{"formula": "Ti2Co3NiAl6", "sg": "I4mm, no. 107", "xc": "HSE06 hybrid DFT", "calculated bandgap [eV]": 0.00}
{"formula": "RhSn2", "sg": "I4/mcm, no. 140", "case": "(110) biaxial strain, ε = +2%", "xc": "r2SCAN meta-GGA", "remark": "without LO-TO splitting", "highest phonon wavenumber at q = 0 (without LO–TO splitting) [cm-1]": 209}
{"formula": "Zr2ScFe3Pt6", "sg": "C2/m, no. 12", "xc": "r2SCAN meta-GGA", "volume [Å³/atom]": 15.5}
{"formula": "NaLiSrBr4", "sg": "Cm", "case": "at 3 GPa", "xc": "DD-RSH-CAM", "calculated smallest valence-to-conduction band gap at the same k-point [eV]": 7.368}
{"formula": "CsK4CuO2Se", "sg": "P4/mmm, no. 123", "case": "+0.75% [001] uniaxial strain", "xc": "r2SCAN+D3(BJ)-ATM", "εs": 8.0}
{"formula": "strontium scandate (SrSc2O4)", "sg": "Fd-3m, no. 227", "xc": "HISS", "calculated bandgap [eV]": 6.18}
{"formula": "NbPtAl2", "sg": "P4/mmm, no. 123", "xc": "GGA-PBEsol", "enthalpy of formation [eV atom⁻¹]": -0.64}
{"formula": "Ag4ICl3", "sg": "Pm-3m", "xc": "DFT-LDA", "enthalpy of formation [eV atom⁻¹]": -0.45}
{"formula": "Co3ZnAl2", "sg": "P4/mmm, no. 123", "xc": "HSE06 hybrid DFT", "density of states N(E) averaged over approximately EF ± 0.2 eV [states/eV per atom]": 0.203, "shear modulus (VRH average) [GPa]": 132.9, "isotropic Young's modulus in the Voigt–Reuss–Hill (VRH) scheme [GPa]": 323.5, "stiffness matrix element C11 [GPa]": 340.0, "stiffness matrix element C12 [GPa]": 117.5, "stiffness matrix element C13 [GPa]": 120.3}
{"formula": "Si4C3Ge", "sg": "Pmm2, no. 25", "xc": "DFT-LDA", "volume [Å³/atom]": 11.9}
{"formula": "NSe2O", "sg": "P-1, no. 2", "case": "0.5 GPa", "xc": "rVV10", "calculated bandgap [eV]": 0.61}
{"formula": "Al5As3P2", "sg": "R3m, no. 160", "xc": "r2SCAN meta-GGA", "volume [Å³/atom]": 21.9}
{"formula": "Na2HgBr2I2", "sg": "P1, no. 1", "xc": "HSE03+SOC", "calculated bandgap [eV]": 3.03}
{"formula": "Ca3Sn2PbTe6", "sg": "C2/m", "case": "+0.5% biaxial strain in the (001) plane", "xc": "PET-OMAD-S (machine-learned potential)", "volume [Å³/atom]": 31.9}
{"formula": "TlSb2O4Br", "sg": "P4/mmm, no. 123", "xc": "DFT-LDA", "energy at which optical absorption first reaches 10 per micrometre [eV]": 2.206, "optical reflectance for 589 nm light [%]": 29.64, "RI at 589 nm": 3.372, "optical constant k at λ = 589 nm": 0.236, "RI at 193 nm": 1.391, "optical constant k at λ = 193 nm": 1.617}
{"formula": "palladium ditelluride (PdTe2)", "sg": "Pnnm, no. 58", "xc": "PBEsol+DMFT", "long-time d-shell moment in the paramagnet (maximum over sites) [Bohr magnetons]": 0.039, "maximum short-time (τ = 0) d-shell moment [Bohr magnetons]": 0.787, "ratio of the quasiparticle effective mass to the band mass": 1.034}
{"formula": "MgB2GeO6", "sg": "R-3, no. 148", "case": "biaxially strained by +4.5% in the (11-20) plane, cell otherwise fixed", "xc": "r2SCAN meta-GGA", "lowest zone-center optical phonon frequency (negative if imaginary) [cm-1]": 196.4, "average ε∞": 3.165, "long-wavelength refractive index n∞ averaged over polarisation directions": 1.779}
{"formula": "TaNb3Mo4", "sg": "Pmmm, no. 47", "case": "+1.6% [010] uniaxial strain", "xc": "HISS", "calculated bandgap [eV]": 0.00}
{"formula": "NbNi3", "sg": "Pmmn, no. 59", "case": "-1% [010] uniaxial strain", "xc": "PET-OMAD-S (machine-learned potential)", "volume [Å³/atom]": 11.8, "experiment": "unstrained NbNi3 (Pmmn): volume = 12.32 Å³/atom (diffraction)"}
{"formula": "Rb3Cr3SeS5", "sg": "Cm, no. 8", "xc": "r2SCAN meta-GGA", "enthalpy of formation [eV atom⁻¹]": -1.20}
{"formula": "FrK3I4", "sg": "Cmmm, no. 65", "xc": "r2SCAN+SOC", "average electron effective mass [mₑ]": 0.34}
{"formula": "MgY2Rh2", "sg": "Immm, no. 71", "case": "1.5 GPa", "xc": "HSE06 hybrid DFT", "remark": "without LO-TO splitting", "highest phonon wavenumber at q = 0 (without LO–TO splitting) [cm-1]": 329}
{"formula": "Sc3CuGa5", "sg": "P-62m, no. 189", "xc": "PET-OMat-S (machine-learned potential)", "volume [Å³/atom]": 17.4}
{"formula": "Zn2Hg4Se5Te", "sg": "P3m1", "case": "+1% biaxial strain in the (10-10) plane", "xc": "r2SCAN meta-GGA", "cell parameter along the c axis [Å]": 21.57, "crystallographic density Dx [g/cm3]": 7.092, "average nearest-neighbor distance ⟨dNN⟩ [Å]": 2.597, "minimum first-shell coordination distance d_min of Te [Å]": 2.670, "maximum distance from Te to its first-shell neighbors [Å]": 2.794, "ε⊥ (normal to the (10-10) plane) [%]": -1.146}